First-principles data

r²SCAN run on cupric oxide (P4_2/mmc, no. 131), -0.8% biaxial strain in the (001) plane finished: cell parameter a = 2.875 Å, cell parameter along the c axis = 5.166 Å, density ρ = 6.185 g/cc, average distance from each atom to its closest neighbor = 1.933 Å, smallest first-neighbour distance of oxygen = 1.933 Å, distance from O to its farthest first-shell neighbor = 1.933 Å [measured: unstrained CuO (C2/c): density = 6.4 g/cm³ (293 to 298 K)]
rev-vdW-DF2 run on fluorite-type barium fluoride finished: electron band mass = 0.49 m_0
r²SCAN run on Zr3TiPt4Si4 (Pm), -1% biaxial strain in the (001) plane finished: distance from Pt to its farthest first-shell neighbor = 3.055 Å, ε⊥ (normal to the (001) plane) = 0.736 %
LDA run on Sc2YN3 (I4/mmm) finished: enthalpy of formation = -2.18 eV atom⁻¹
LDA run on TaSiC2 (P3m1), -1.5% uniaxial strain along [11-20] finished: V/N = 11.9 A^3/atom
PBE run on Er12Fe2In3 (I4/mmm) finished: cell parameter a = 9.586 Å, cell parameter along the c axis = 9.820 Å
PET-OMat-S (machine-learned potential) run on AgCu2Ga (F-43m) (remark: without LO-TO splitting) finished: top zone-centre optical mode = 178 cm^-1
rev-vdW-DF2 run on CuBiNCl (R3m) finished: calculated energy gap = 0.32 eV
GFN1-xTB (tight binding) run on zincblende aluminum arsenide (F-43m, no. 216) finished: shear modulus (VRH average) = 27.43 GPa, Young's modulus E in the Hill approximation = 72.39 GPa, C11 = 89.59 GPa, C12 = 55.36 GPa, C44 = 37.64 GPa, Poisson's ratio (Hill) = 0.319 [measured: shear modulus = 42.4 GPa, Young's modulus = 116 GPa, C11 = 120.5 GPa (cubic, 298 K), C12 = 57 GPa, C44 = 59.5 GPa (zinc blende, 300 K), Poisson's ratio = 0.26 (zincblende)]
r²SCAN run on TiSiC2 (P3m1), +1.5% uniaxial strain along [1-100] finished: cell parameter a = 3.223 Å, cell parameter along the c axis = 10.58 Å, density ρ = 3.519 g/cc, average distance from each atom to its closest neighbor = 1.940 Å, smallest first-neighbour distance of silicon = 1.888 Å, distance from Si to its farthest first-shell neighbor = 1.957 Å
PET-OMat-S (machine-learned potential) run on CdGeNAs (P3m1, no. 156) (remark: without LO-TO splitting) finished: top zone-centre optical mode = 657 cm^-1
PET-MAD-S 1.6 (machine-learned potential) run on Nb2V3C5 (I4/mmm, no. 139) finished: C44 = 109.2 GPa, Poisson's ratio (Hill) = 0.251, polycrystalline longitudinal elastic wave velocity vl = 8.268 km s⁻¹, polycrystalline shear wave velocity = 4.768 km s⁻¹, Debye characteristic temperature from elastic data = 730.1 K
PBE+D3(BJ) run on VMo3S7Se (Cm, no. 8), at 2 GPa finished: distance from Se to its farthest first-shell neighbor = 2.504 Å, dilatation ΔV/V = -3.401 %
PBE run on Ba2AsSbS6 (Fm-3m, no. 225) finished: near-Fermi-level density of states (DOS, window half-width ≈ 0.2 eV) = 0.438 states/eV per atom
PBEsol run on Bi4Pt4Y3La (Cm, no. 8), +1.2% biaxial strain in the (001) plane finished: elastic strain energy = 3.468 meV atom⁻¹, mean in-plane normal stress in the tension-positive convention = 1.855 GPa
HSE06@PBE run on hexagonal yttrium oxide (P-3m1, no. 164) finished: calculated direct band gap = 6.190 eV [measured: Y2O3 (cubic, Ia-3): band gap = 5.6 eV]
PBEsol run on TaPbP2Cl (Ima2, no. 46) finished: V/N = 22.3 A^3/atom
rVV10 run on ReTaSe3Te (P3m1, no. 156) finished: V/N = 23.1 A^3/atom
r²SCAN run on TaNb2VO8 (Pm, no. 6) (remark: doubtful: it includes the strain energy of another functional's geometry) finished: enthalpy of formation = -2.86 eV atom⁻¹
rev-vdW-DF2 run on zinc thiogallate (R-3m, no. 166) finished: V/N = 20.4 A^3/atom
PW91 run on Al2GaCaAs (P3m1, no. 156) finished: near-Fermi-level density of states (DOS, window half-width ≈ 0.2 eV) = 0.205 states/eV per atom
PBEsol run on Cu3Au-type Pb3Na finished: V/N = 28.5 A^3/atom [measured: volume = 28.93 Å³/atom (diffraction)]
LDA run on AlBaSiH (P3m1, no. 156) finished: calculated energy gap = 0.64 eV
vdW-DF-C09 run on SnZnGe2O7 (C2, no. 5) finished: enthalpy of formation = -1.65 eV atom⁻¹